Simulation summary

* anatase TiO2 (I41/amd), (101) surface, 10.5 Å film: DFT (r2SCAN) ionization energy 7.82 eV; vs expt.: ionisation energy = 8.07 eV ((101) face, photoelectron spectroscopy)